Simulation summary

SrPd2Ga (space group C2/m), Zn substituting for Ga (site 2 of 2), 1 in 9 | DFT-PBEsol | density of states within about 0.4 eV of the Fermi level: 0.385 states/eV per atom
BiTaO4 (space group P-1), Cr substituting for Bi (site 1 of 2), 1 in 4 | PBE0 | calculated widest gap near the Fermi level: 4.446 eV | calculated gap between filled and empty levels: 4.446 eV | net spin moment of the cell: 3 μB [experimental value: undoped BiTaO4 (P-1): band gap = 2.77 eV (powder, UV-visible diffuse reflectance)]